Task: estimate the r²SCAN+D3(BJ) result for tetragonal ScOBiS$_2$ [P4/nmm, no. 129] (remark: doubtful: the k-points may have missed a band edge, or a crossing of bands).
Answer: mean electron effective mass 0.21 m_e

Q: What does PET-OMat-S (machine-learned potential) give for orthorhombic FeLiPO$_4$ [Pnma, no. 62] (remark: not the ground state)?
A: The volume is 10.8 Å³/atom.
Experimentally, FeLiPO4 (Pnma) has a volume of 10.39 Å³/atom (293 K, diffraction).

Task: estimate the r²SCAN+D4 result for a freestanding sheet of indium sulfide (InS) (uniaxial ΔL/L$_0$ = -0.8% along the in-plane direction orthogonal to a shortest lattice vector).
Answer: ionization energy 6.65 eV

Q: What does DFT (PBE) give for a sheet of In4Se3S (+0.8% biaxial strain in its plane) (remark: doubtful)?
A: The ionization energy is 5.94 eV.

Task: estimate the PBE+U result for InCu7O4 [P2/m] (-1.5% biaxial strain in the (100) plane).
Answer: theoretical band gap 0.63 eV

Q: What does DFT-LDA give for hexagonal SbVSe$_4$ [P$\bar{6}$m2, no. 187] (alternating spin-up and spin-down (0001) planes)?
A: The density of states within about 0.4 eV of the Fermi level is 0.578 states/eV per atom, the largest spin moment on one atom is 0.958 μB and the energy relative to the ferromagnetic start is 5.30 meV per V atom.

Q: What does DFT (PBE) give for a sheet of ScTeCl (on the lattice of GaTeCl)?
A: The mean distance to the nearest neighbour is 2.451 Å, the height between the outermost atoms is 6.464 Å and the mean distance from the Sc site to its first shell of neighbours is 2.271 Å.

Task: estimate the DFT (PBE) result for orthorhombic GeTiO$_4$ [Cmmm, no. 65] (remark: doubtful).
Answer: static dielectric constant 149.1

Q: What does DFT (PBEsol) give for rhombohedral lutetium scandium oxide (LuScO$_3$) [R3m, no. 160] (+1.5% strain applied along the [0001] axis)?
A: The theoretical band gap is 3.04 eV.

Task: estimate the DFT (PBE) result for ZnNiTe2 [P-3m1].
Answer: density of states within about 0.2 eV of the Fermi level 0.585 states/eV per atom and mean Fermi velocity 6.045 10⁵ m/s

Task: estimate the DFT (PBE) result for wurtzite InN [P6$_3$mc, no. 186] (ε$_{biax}$ = +1.5% in the (0001) plane).
Answer: energy relative to the unstrained cell 4.847 meV/atom and mean in-plane stress, positive in tension 3.429 GPa

Task: estimate the DFT (r2SCAN) result for orthorhombic zinc gallium aluminum oxide (ZnGaAlO$_4$) [Imma, no. 74].
Answer: lattice constant a 5.760 Å, lattice constant b 5.835 Å, lattice constant c 8.219 Å, density 5.436 g/cm³ and mean distance to the nearest neighbour 1.932 Å

Task: estimate the DFT (r2SCAN) result for tetragonal lead sulfide (PbS$_2$) [I4/mcm, no. 140] (ε$_{biax}$ = +0.5% in the (100) plane).
Answer: volume 23.9 Å³/atom

Task: estimate the PET-OMAD-S (machine-learned potential) result for cubic silver arsenide (Ag$_3$As) [Pm$\bar{3}$m, no. 221].
Answer: shear modulus (Hill average) 27.91 GPa, Young's modulus (Hill average) 76.89 GPa, elastic constant C11 137.9 GPa, elastic constant C12 87.90 GPa, elastic constant C44 30.05 GPa and Poisson's ratio (Hill average) 0.377

Task: estimate the PBEsol+D3(BJ) result for beta-MgCl2 [P-3m1] (+1% biaxial strain in the (0001) plane).
Answer: theoretical smallest direct gap 5.425 eV
When unstrained MgCl2 (R-3m) is measured, the band gap is 9.2 eV.

Task: estimate the rev-vdW-DF2 result for AlBNP [P3m1].
Answer: volume 13.1 Å³/atom

Q: What does SevenNet-l3i5 (machine-learned potential) give for orthorhombic zinc tin oxide (ZnSn$_2$O$_5$) [Cmcm, no. 63]?
A: The formation energy is -1.53 eV/atom.

Task: estimate the HSE06@PBE result for monoclinic ordered Hf$_{0.5}$Zr$_{0.5}$O$_2$ [P2$_1$, no. 4] (ε$_{biax}$ = +0.8% in the (100) plane).
Answer: theoretical band gap 5.64 eV

Task: estimate the DFT-LDA result for gamma-MoC [P$\bar{6}$m2, no. 187] (at 6 GPa).
Answer: volume 9.9 Å³/atom

Q: What does DFT (PBE) give for tetragonal Fe-Co-Pt compound FeCoPt$_2$ [I$\bar{4}$m2, no. 119]?
A: The density is 15.25 g/cm³, the mean distance to the nearest neighbour is 2.684 Å, the lattice constant a is 3.796 Å, the lattice constant c is 7.632 Å and the mean distance from the Pt site to its 12 nearest neighbours is 2.689 Å.

Q: What does MACE-MPA-0 (machine-learned potential) give for tetragonal barium zirconium titanium oxide (Ba$_2$ZrTiO$_6$) [P4/mmm, no. 123] (+1% [001] uniaxial strain, lateral dimensions fixed)?
A: The energy relative to the unstrained cell is 1.229 meV/atom and the uniaxial stress, positive in tension is 2.706 GPa.

Q: What does DFT (PBEsol) give for hexagonal Na$_6$CSe [P$\bar{6}$m2, no. 187]?
A: The lattice constant a is 4.861 Å, the lattice constant c is 8.741 Å, the density is 2.125 g/cm³ and the mean distance to the nearest neighbour is 2.658 Å.

Task: estimate the optB88-vdW result for InSb-I (+1% strain applied along the [001] axis).
Answer: energy relative to the unstrained cell 0.378 meV/atom and uniaxial stress, positive in tension 0.340 GPa

Q: What does DFT (PBEsol) give for cubic lanthanum titanium manganese oxide (La$_2$TiMnO$_6$) [Fm$\bar{3}$m, no. 225] (remark: doubtful: it includes the strain energy of another functional's geometry)?
A: The formation energy is -3.00 eV/atom.